Calculated properties

CaHfN2 (R-3m) by PBEsol on HSE06 bands+SOC => orientation-averaged electron mobility at room temperature 327.9 cm² V⁻¹ s⁻¹, electron mobility (⊥ c, 300 K) 332.6 cm² V⁻¹ s⁻¹, c-axis component of the electron mobility tensor at room temperature 318.7 cm² V⁻¹ s⁻¹, hole mobility at room temperature averaged over x, y and z 188.8 cm² V⁻¹ s⁻¹, μ_h in the basal plane at room temperature 227.1 cm² V⁻¹ s⁻¹, hole mobility parallel to c at room temperature 112.2 cm² V⁻¹ s⁻¹
ordered PtCo2Al0.5Ga2.5 (I4/mmm) by r2SCAN meta-GGA => cell volume per atom 12.6 Å³ per atom
BeCdGeS3O (P1), ε_biax = -2% in the (010) plane by HSE06 hybrid DFT => calculated lowest direct band-gap energy E_dir 3.131 eV
NiCoS2 (P-4m2) by r2SCAN+rVV10 => electronic density of states near the Fermi level (within about 0.4 eV) 0.669 states/eV per atom, largest on-site spin moment 1.860 μB
B2 RhAl (Pm-3m) by r2SCAN+SOC => electronic density of states near the Fermi level (within about 0.4 eV) 0.322 states/eV per atom
Sc2SSe2 (Immm), P = 1 GPa by PBEsol on HSE06 bands+SOC => orientation-averaged electron mobility at room temperature 99.97 cm² V⁻¹ s⁻¹, hole mobility at room temperature averaged over x, y and z 155.9 cm² V⁻¹ s⁻¹
Zr3SiSe (Cmcm) by r2SCAN meta-GGA => electronic density of states near the Fermi level (within about 0.2 eV) 0.455 states/eV per atom
NaSnN (P63mc) by rev-vdW-DF2 => cell volume per atom 17.7 Å³ per atom [lab value: volume = 17.44 Å³/atom (220 K, diffraction)]
HfSn2S3Se3 (P3m1) by rVV10 => cell volume per atom 25.0 Å³ per atom
Sr2Mn3As2O2 (I-4m2) by HISS (remark: doubtful) => calculated band-gap energy 0.37 eV
hcp Ru (P63/mmc) by LDA (VWN) => electronic density of states near the Fermi level (within about 0.2 eV) 0.784 states/eV per atom, ⟨v_F⟩ 6.866 10⁵ m/s
LuTiGe (P4/nmm) by HISS => calculated band-gap energy 0.00 eV
rutile GeO2 (P42/mnm) by GLLB-SC => calculated lowest direct band-gap energy E_dir 3.663 eV [lab value: band gap = 4.6 eV (rutile)]
AgH2N (P-421m) by HSE06+D3(BJ) => electron effective mass m* 0.29 m₀
NbRuIrCo (Pmmm) by optB88-vdW => calculated band-gap energy 0.00 eV
In4NP2As (R3m), at 6 GPa by DFT (PBEsol) (remark: without LO-TO splitting) => top zone-centre optical mode 520 cm^-1
ordered MgTe0.2Se0.8 (Immm) by HSE06 hybrid DFT => calculated band-gap energy 1.65 eV
ordered BiAl0.75Ga0.25O3 (P-1), in the unit cell of Y4Al3GaO12 by r2SCAN meta-GGA (remark: without LO-TO splitting) => top zone-centre optical mode 777 cm^-1
Y2CO (R-3m) by BEEF-vdW => cell volume per atom 15.5 Å³ per atom
In2Al2P3Sb (Cm) by r2SCAN+D3(BJ)-ATM => calculated band-gap energy 1.15 eV
AuIn (I41/amd) by r2SCAN meta-GGA => cell volume per atom 20.3 Å³ per atom
ordered Sr2MgSb1.5As0.5 (Cm) by WC => m_h* (harmonic average over directions) 0.313 m₀, E_mix (ref. Sr2MgSb2 and Sr2MgAs2, both Cmc21) 2.518 meV per atom
NaGaSbH (P3m1) by TASK => calculated lowest direct band-gap energy E_dir 2.013 eV
NbTiMoS6 (P3m1) by DFT (PBEsol) (remark: doubtful: it includes the strain energy of another functional's geometry) => enthalpy of formation -1.16 eV atom⁻¹